Within r²SCAN+rVV10, FeAgO4 [I-4] (+0.8% biaxial strain in the (100) plane) is found to have a DOS within ~0.2 eV of EF of 0.359 states/eV per atom, a spin polarisation of the electronic states near the Fermi level of 62.91 % and a largest local spin magnetic moment μ_spin of 1.101 Bohr magnetons.
Within DFT-LDA, tetragonal TiFeGa [I4mm, No. 107] (fixed VFeGa cell) is found to have a DOS within ~0.2 eV of EF of 1.042 states/eV per atom and an average Fermi velocity of 1.908 10⁵ m/s.
Within r²SCAN, alpha-Na₂UO₄ (sheared by +3% between the [010] and [100] axes) (remark: doubtful) is found to have an average electron effective mass of 9.32 mₑ.
Ga2TeSe [P-6m2] (P-6m2 order with 33% unlike pairs) was studied in evGW@r²SCAN, where its computed E_gap equals 1.47 eV. When GaTe0.5Se0.5 (alloy, monoclinic, C2/m) is measured, the band gap is 1.8 eV (nanostructure, photoluminescence).
tetragonal CsRbK₂Sr₄Bi₄ [I4mm, No. 107] ((001) biaxial strain, ε = -0.8%) was studied in PET-OMAD-S+D3(BJ) (machine-learned potential), where its E(ε) − E(0) equals 0.495 meV/atom and its average in-plane stress (tensile positive) equals -0.226 GPa.
Within SevenNet-l3i5 (machine-learned potential), CaRhPtSi2 [I-4m2] is found to have a volume of 17.3 Å^3/atom.
rhombohedral Cd₆PbS₃Te₄ [R3m, No. 160] was studied in r²SCAN, where its theoretical density equals 5.510 g cm⁻³, its mean nearest-neighbour distance equals 2.696 angstrom, its a equals 4.420 angstrom, its c-axis length equals 79.51 angstrom and its mean bond length between the Pb site and its 4 nearest neighbours equals 3.121 angstrom.
cubic USb [Fm3̄m, No. 225] was studied in r²SCAN (remark: doubtful), where its isotropic aggregate VP equals 3.216 km s⁻¹, its polycrystalline transverse sound velocity equals 1.787 km s⁻¹ and its Debye characteristic temperature from elastic data equals 186.4 K.
Within SevenNet-0 (machine-learned potential), triclinic Ag₂Al₂STe₃ [P1, No. 1] (P1 site ordering, fraction of unlike pairs = 42%) is found to have a volume of 28.9 Å^3/atom.
Within GGA-PBEsol, hexagonal ScAlO₃ [P6₃/mmc, No. 194] (remark: without LO-TO splitting) is found to have an ω_max(Γ) of 770 1/cm.
Within revTPSS, Ti3Pt2NiSi3 [Cm] (remark: doubtful: it includes the strain energy of another functional's geometry) is found to have a relative energy E_rel (reference: Imm2 ordering) of 2.167 meV/atom.
A two-dimensional structure of WMo₂S₆ (biaxial in-plane strain ε = +3%) was studied in PET-OMat-S (machine-learned potential), where its E(ε) − E(0) equals 24.38 meV/atom and its mean normal membrane stress (tension positive) equals 4.274 N/m.
Within PET-OMat-S (machine-learned potential), tetragonal MgLa₂NiIn [P4/mmm, No. 123] (sheared by +4.5% between the [110] and [001] axes) is found to have an E(ε) − E(0) of 3.049 meV/atom and a shearing stress of 0.761 GPa.
CoGe2 [P42/mnm] (+2% biaxial strain in the (001) plane) was studied in DFT-LDA, where its DOS within ~0.2 eV of EF equals 0.560 states/eV per atom.
CsNa2BiSe4 [I-42m] was studied in DFT-LDA, where its average electron effective mass equals 0.56 mₑ.
Within PET-OMat-S (machine-learned potential), FeIrNi6 [P4/mmm] is found to have a bulk modulus K of 194 GPa.
YNiO2 [P4/mmm] (on the lattice of LaNiO2) was studied in mBEEF (remark: doubtful), where its magnetic moment per atom equals 0.24 Bohr magnetons per atom.
Cu5RhPt2 [P3m1] was studied in r²SCAN, where its theoretical density equals 12.89 g cm⁻³, its mean nearest-neighbour distance equals 2.563 angstrom, its a equals 2.652 angstrom, its c-axis length equals 17.15 angstrom and its mean bond length between the Cu site and its 12 nearest neighbours equals 2.610 angstrom.
Within PET-MAD-S 1.6 (machine-learned potential), Au8In2Sb [C2/m] is found to have a volume of 20.2 Å^3/atom.
Within BLYP, Sr2Cu3O5 [Cmmm] (-1% biaxial strain in the (010) plane) is found to have a DOS within ~0.2 eV of EF of 0.310 states/eV per atom.
Within GGA-PBEsol, SnGe7SeTe7 [Cm] is found to have a heat of formation of -0.13 eV atom⁻¹.
Within HISS, tetragonal YIr₂GeP [I4mm, No. 107] is found to have a DOS within ~0.2 eV of EF of 0.244 states/eV per atom.
Within LDA (VWN), monoclinic Mn₂HfZr₂S₈ [C2/m, No. 12] is found to have a magnetic moment per atom of 0.73 Bohr magnetons per atom.
Within WC, orthorhombic Fe₁₃Ga₃ [Amm2, No. 38] is found to have a magnetic moment per atom of 1.85 Bohr magnetons per atom.